Simulation summary

BaMoP2O8 in C2/m, -0.8% biaxial strain in the (001) plane / DFT-PBE (remark: doubtful) / average DOS within approximately ±0.4 eV of the Fermi level: 0.236 states/eV per atom / spin polarization around the Fermi energy: 99.78 %
LiCoF4 in P21/c, +2% uniaxial strain along [100] / DFT-PBEsol (remark: not the ground state) / maximum local spin moment: 3.102 μ_B [measured: LiCoF4 (P21/c): ordered moment 3.62 μB (for Co, at 2 K, by neutron diffraction, on a powder)]
VHI in P63/mmc / DFT-HSE06 / maximum local spin moment: 2.641 μ_B
InGa2Bi3 in P3m1, +0.8% biaxial strain in the (0001) plane / DFT-PBE / average volume per atom: 35.9 A^3/atom
tantalum pentoxide in Pmmn / HSE06@PBE / calculated band gap Eg: 4.01 eV [measured: Ta2O5 (phase not stated): band gap 3.9 eV]
MgZnO2 in R3m, +2% biaxial strain in the (10-10) plane, other dimensions held / r2SCAN+rVV10 / calculated band gap Eg: 1.92 eV [measured: Mg0.5Zn0.5O (alloy): band gap 4.5 eV (film)]
Al2PAs in R3m, at 1.5 GPa / GW (G₀W₀@PBE) / calculated min. direct gap: 2.947 eV
Ba3SeTe2 in P-6m2 / PET-OMat-S (machine-learned potential) (remark: without LO-TO splitting) / highest optical phonon frequency at Γ: 136 cm-1
Cd2SSe in I212121, -1% biaxial strain in the (001) plane / Stillinger-Weber (force field) / E(ε) − E(0): 1.799 meV atom⁻¹ / avg. in-plane stress (+ = tension): -1.103 GPa
CuVSeTe in Pmm2 / rev-vdW-DF2 / average volume per atom: 22.2 A^3/atom
LaScAl2O6 in I-42m / PBEsol0 / calculated min. direct gap: 5.412 eV
orthorhombic nickel monosilicide in Pnma, -1% biaxial strain in the (001) plane / DFT (LDA) / average DOS within approximately ±0.2 eV of the Fermi level: 0.261 states/eV per atom